Computed values

rock-salt HfC [Fm-3m, cubic]
functional: PBE
mean atomic volume: 12.6 Å³ per atom

CuAl3 [Cmmm, orthorhombic]
functional: r2SCAN
mean atomic volume: 14.7 Å³ per atom

rock-salt PbSe [Fm-3m, cubic], -1.6% biaxial strain in the (001) plane
functional: PBEsol
mean atomic volume: 27.5 Å³ per atom
measured: unstrained PbSe (Fm-3m): volume = 28.71 Å³/atom (diffraction)

BaGe [Cmcm, orthorhombic]
functional: PET-OMat-S (machine-learned potential)
mean atomic volume: 34.1 Å³ per atom
measured: volume = 32.45 Å³/atom (diffraction)

NiAs-type SnCu [P6_3/mmc, hexagonal], +1.2% biaxial strain in the (0001) plane
functional: PBE
mean atomic volume: 20.2 Å³ per atom
measured: unstrained SnCu (P63/mmc): volume = 19.33 Å³/atom (diffraction)

Li2SiO3 [Cmc2_1, orthorhombic]
functional: PET-OMAD-S (machine-learned potential)
mean atomic volume: 9.8 Å³ per atom
measured: volume = 9.84 Å³/atom (diffraction)

hcp La [P63/mmc], at 8 GPa
functional: PBE
mean atomic volume: 29.7 Å³ per atom
measured: La (Fm-3m) at ambient pressure: volume = 37.30 Å³/atom (diffraction)

wurtzite InN [P63mc], +1% uniaxial strain along [0001]
functional: PBE+D4
mean atomic volume: 15.8 Å³ per atom
measured: unstrained InN (P63mc): volume = 15.39 Å³/atom (diffraction)